Simulation summary

* B1 LaP: r2SCAN mean atomic volume 28 Å^3/atom [expt.: volume 27.18 Å³/atom (diffraction)]
* trigonal BeMgH₃F₇ (P3, #143): r2SCAN+rVV10 net spin moment 0.0 μB per atom
* FeAs3O6 (R3c): r2SCAN+U (remark: the magnetic order is undecided) max. atomic moment 4.01 μ_B, J_s 0.00 T, energy change from FM to the most stable non-FM ordering 0.0 meV per magnetic atom
* Rb3W2F9 (R3m): r2SCAN+U ΔE_f -2.7 eV/atom
* tetragonal Au₂SrS₂ (I4₁/amd, #141): r2SCAN+rVV10 crystal density 7.64 g cm⁻³, E_hull (compound itself excluded from the hull) 5 meV per atom, atomisation energy per atom 4.17 eV/atom
* hexagonal CdK (P6₃/mmc, #194): r2SCAN net spin moment 0.0 μB per atom
* Ca4VO5 (R-3m): r2SCAN+U+rVV10 calculated smallest direct band-gap energy E_g,dir 1.70 eV
* rhombohedral CrGaFeMn₃O₈ (R3m, #160): r2SCAN+U crystal density 5.09 g cm⁻³, D(E_F) 0.05 per eV per atom
* orthorhombic CaSrGe (Pnma, #62): r2SCANh energy gap at the r²SCANh level 1.09 eV
* monoclinic Al₃PSe₃ (Pc, #7): DD-RSH-CAM with spin-orbit coupling calculated E_g 2.7 eV
* AlB2-type CrB₂: r2SCAN modulus of rigidity 198.1 GPa, Young's modulus (Y) 461 GPa [expt.: shear modulus 175 GPa (single crystal, 300 K, rectangular parallelepiped resonance), Young's modulus 540 GPa]
* hexagonal NiHfP (P6̄m2, #187): r2SCAN mean atomic volume 14 Å^3/atom